Benchmark for K3Zr(SO4)F5·H2O (P21/c)

Volume. Experiment gives 14.51 Å³/atom (diffraction). Calculations give 14.3 Å³/atom with r2SCAN.